Calculated properties

With DFT-PBEsol, we obtain for hexagonal CaAuAs in P6₃/mmc (-1% biaxial strain in the (10-10) plane) a strain energy per atom of 1.606 meV atom⁻¹ and a mean biaxial stress (tension positive) of -1.152 GPa.
With DFT (r2SCAN), we obtain for Cs2Sn2Cl3Br3 in Pmm2 (+2.4% biaxial strain in the (001) plane) a theoretical energy band gap of 1.3 eV. In experiments on unstrained CsSnCl1.5Br1.5 (alloy, Pm-3m), the band gap is 2.26 eV (diffuse reflectance).
Calculations on CuAu-type copper indium diselenide (at 2 GPa) with DFT-PBEsol yield an a of 4.062 Å, a c lattice constant of 5.683 Å, a theoretical density of 5.955 g/cc, an average distance from each atom to its closest neighbor of 2.429 Å, a minimum distance from In to its nearest neighbors of 2.594 Å and a largest In–ligand distance in the first coordination shell of 2.594 Å. Experimentally, CuInSe2 (I-42d) at ambient pressure has a density of 5.75 g/cm³.
Calculations on tetragonal gold(I) chloride (AuCl) in P4₂/ncm with optB88-vdW yield a bulk modulus B0 of 20 GPa.
With DFT-PBEsol, we obtain for hexagonal hafnium silicate (HfSiO₄) in P6₃mc (on the lattice of GeSiO4) an average distance from each atom to its closest neighbor of 1.571 Å and a mean bond length between the Hf site and its 4 nearest neighbours of 1.804 Å.
Calculations on AgInFe4O8 in F-43m with DFT-PBEsol (remark: not the ground state) yield a V/N of 11 Å3/atom.
With DFT-PBEsol, we obtain for TaSbV2O10 in P4 (+0.8% biaxial strain in the (001) plane) a conduction-band effective mass of 1.18 m_0.
Calculations on a sheet of WNbS₃Se (+0.75% uniaxial strain in its plane, at right angles to a shortest lattice vector) with PET-OMat-S (machine-learned potential) yield a strain energy per atom of 0.484 meV atom⁻¹ and a 2D uniaxial stress σ (positive in tension) of 0.673 N/m.
With DFT-PBEsol, we obtain for Ga3N2As in Imm2 an E_form of -0.3 eV atom⁻¹.
Calculations on ZrTi2TaSi8 in Pmm2 with rSCAN yield a V/N of 15 Å3/atom.
With PET-OMat-S (machine-learned potential), we obtain for trigonal NbW₂C₂N in P3m1 (+2% biaxial strain in the (0001) plane) a strain energy per atom of 20.28 meV atom⁻¹ and a mean biaxial stress (tension positive) of 14.47 GPa.
With MACE-MPA-0 (machine-learned potential), we obtain for La3Ta2N3O4 in I-4m2 an E_form of -2.4 eV atom⁻¹.